Simulation summary

1. CaPb2Se3 (calcium lead selenide) (space group I4/mmm), in the CaPb2S3 lattice: PBE0 calculated direct band gap 1.765 eV
2. SnPtS2Te2 (space group P2/m): SCAN D(E) averaged from about 0.2 eV below to about 0.2 eV above E_F 0.161 states/eV per atom
3. Pt2TaS6 (platinum tantalum sulfide) (space group C2/m): rVV10 D(E) averaged from about 0.2 eV below to about 0.2 eV above E_F 0.588 states/eV per atom
4. CaCuAs (space group P4/nmm): DFT (r2SCAN) cell volume per atom 19.5 Å3/atom
5. ordered Hg0.2Mg0.8S0.6Se0.4 (space group Imm2): DFT (r2SCAN) harmonic mean of the directional hole effective masses 0.677 m0
6. C6H6N4O2 (space group P-1), +1.5% (001) biaxial strain: HSE06+D3 a-axis lattice constant 5.095 Å, b lattice parameter 7.146 Å, unit-cell edge length c 9.970 Å, density ρ 1.642 g/cc, avg. NN distance r_NN 1.149 Å, min. N–1NN distance 1.010 Å [experiment: C6H6N4O2 (P-1): a = 5.025, b = 7.098, c = 10.12 Å (single crystal, 153 K, single-crystal diffraction, on the paper's own axes)]
7. Sc-Rh-Au-Sn compound ScRhAuSn (space group I-4m2): PET-OMat-S (machine-learned potential) (remark: without LO-TO splitting) highest phonon wavenumber at q = 0 (without LO–TO splitting) 214 cm-1
8. Ti-Fe-Ir compound TiFe4Ir (space group F-43m): rVV10 formation enthalpy -0.22 eV atom⁻¹
9. NaBa2O6Br (space group Fm-3m): DFT-LDA bulk modulus 104 GPa
10. In5PBi4 (space group I-4), at 3 gigapascals: hybrid DFT (HSE06) calculated band gap E_g 0.00 eV
11. FeZn6 (space group Fm-3m), spins ferromagnetic: MS2 formation enthalpy 0.02 eV atom⁻¹
12. Ti4Mo3 (space group Cm), -1% biaxial strain in the (010) plane: hybrid DFT (HSE06) cell volume per atom 15.8 Å3/atom
13. ErFeGa5 (space group P4/mmm): PET-OMat-S (machine-learned potential) bulk modulus 85 GPa
14. orthorhombic-I zirconia, -1.6% (001) biaxial strain: DFT (PBEsol) (remark: doubtful) CBM effective mass 1.15 m0
15. CaH2S2 (space group P-3m1): r2SCAN+rVV10 G_VRH 10.93 GPa, modulus of elasticity (Hill average) 27.95 GPa, elastic constant C11 44.60 GPa, elastic constant C12 24.15 GPa, elastic constant C13 9.60 GPa
16. 1T-niobium disulfide, under uniaxial strain of -2.4% in the [1-100] direction: r2SCAN+D3(BJ) mean transverse strain ε_trans 0.482 %